First-principles data

Formula; Symmetry; Case; Theory; Remark; Result; lab value
epsilon-InSe; P-6m2; -; M06-HF; -; theoretical energy band gap 5.88 eV; band gap 1.31 eV (4 K, near-band-edge photoluminescence peak)
hexagonal CaHOI; P63mc, no. 186; pressurized to 1.5 GPa; GW (G0W0@r²SCAN); -; theoretical energy band gap 5.62 eV; -
tetragonal SrMgAg5; I-4m2, no. 119; -; PET-MAD-S 1.6 (machine-learned potential); -; formation enthalpy -0.20 eV/atom; -
trigonal CaLaIr; P3m1, no. 156; -; LDA+SOC; doubtful: it includes the strain energy of another functional's geometry; formation enthalpy -0.33 eV/atom; -
Au2Cu; I4/mmm; -; HSE06 hybrid DFT; -; "near-Fermi-level density of states (DOS, window half-width ≈ 0.2 eV) 0.197 states/eV per atom; mean magnitude of the group velocity on the Fermi surface 13.78 10⁵ m/s"; -
tetragonal Hf2GaSb3; P-4m2, no. 115; -; r2SCAN meta-GGA; -; near-Fermi-level density of states (DOS, window half-width ≈ 0.2 eV) 0.343 states/eV per atom; -
rhombohedral Zn3Ga2Se6; R3, no. 146; ε_[0001] = -1%, uniaxial; DFT (PBEsol); -; wavenumber of the lowest-lying optical phonon at the Brillouin zone centre (negative if imaginary) 51.26 cm^-1; -
tetragonal ordered Mg0.25Cd0.75; I4/mmm, no. 139; using the MgAg3 cell parameters; r²SCAN+D3(BJ); -; "near-Fermi-level density of states (DOS, window half-width ≈ 0.2 eV) 0.299 states/eV per atom; mean magnitude of the group velocity on the Fermi surface 11.66 10⁵ m/s"; -